According to r2SCAN+rVV10, ZnCdHg₄Se₂Te₄ [C2, No. 5] has a volume of 28.9 Å³ per atom.
According to DFT-PBEsol, SrTa₂As₂O₁₁ [Cm, No. 8] has a volume of 14.7 Å³ per atom.
According to DFT-PBEsol, MnPtNiGa [F4̄3m, No. 216] (at 4 GPa) has a volume of 12.9 Å³ per atom.
At the DFT-PBEsol level, Co8Rh3 [C2/m] shows a volume of 11.4 Å³ per atom.
At the DFT-HSE06 level, Cd4SSe2Te [P-4m2] (-1% uniaxial strain along [001]) shows a volume of 29.5 Å³ per atom.
At the rev-vdW-DF2 level, calcium astatide [P3̄m1, No. 164] shows a volume of 43.0 Å³ per atom.
According to HSEsol, HfCoGe₂ [P4/nmm, No. 129] has a volume of 15.2 Å³ per atom.
According to DFT-PBEsol, Ca2LaIn9 [I4/mmm] has a volume of 25.3 Å³ per atom.
At the DFT-PBEsol level, Ag₃CuSe₂ [R32, No. 155] shows a volume of 20.3 Å³ per atom.
According to MACE-MPA-0 (machine-learned potential), LaAu₂BiS₄ [P2/m, No. 10] (remark: doubtful: it relaxed to a cell whose proportions differ from the given one's by over 8%) has a volume of 23.1 Å³ per atom.
At the DFT-PBEsol level, Mg₄In₄Sn [Cm, No. 8] shows a volume of 23.1 Å³ per atom.
At the PET-OMAD-S (machine-learned potential) level, Sc₂SbSe [Pmmn, No. 59] shows a volume of 22.6 Å³ per atom.
According to DFT-HSE06, ZrCoGe [Pnma, No. 62] (-1% uniaxial strain along [010]) has a volume of 15.1 Å³ per atom.
At the DFT-PBEsol level, Mn₂Fe₄CoNi₅ [Pmm2, No. 25] shows a volume of 10.6 Å³ per atom.
According to PET-MAD-S 1.6 (machine-learned potential), TiSn₃S₇Se [R3m, No. 160] (-1% uniaxial strain along [0001]) has a volume of 23.2 Å³ per atom.
According to DFT-r2SCAN, NaLu₂NbO₆ [R3, No. 146] (R3 order with 25% unlike pairs) has a volume of 12.9 Å³ per atom.
At the DFT-r2SCAN level, Sr₂RhCdN [P4/mmm, No. 123] (+1% uniaxial strain along [001]) shows a volume of 23.0 Å³ per atom.
According to DFT-PBEsol, Cd₆SSeTe₄ [Cm, No. 8] has a volume of 31.9 Å³ per atom.
At the DFT-HSE06 level, Gd₂Pd₆In [P3̄m1, No. 164] shows a volume of 19.1 Å³ per atom.
According to HSE06+D3, Bi3S3O2 [I4/mmm] (at 1 GPa) has a volume of 20.1 Å³ per atom. As measured, Bi3S3O2 (I4/mmm) at ambient pressure has a volume of 20.31 Å³/atom (diffraction).
At the PET-OMat-S (machine-learned potential) level, Sc₄CoCu₂Ga [R3̄m, No. 166] (+1.2% biaxial strain in the (10-10) plane) shows a volume of 17.3 Å³ per atom.
At the DFT-PBEsol level, Sn₅Mg₂Se₃Te₄ [Imm2, No. 44] shows a volume of 27.7 Å³ per atom.
According to PET-OMat-S (machine-learned potential), Pt₄PdNi₅ [P4/mmm, No. 123] has a volume of 13.3 Å³ per atom.
According to PET-MAD-S 1.6 (machine-learned potential), AsBi₃Se₂Te₄ [Imm2, No. 44] has a volume of 30.9 Å³ per atom.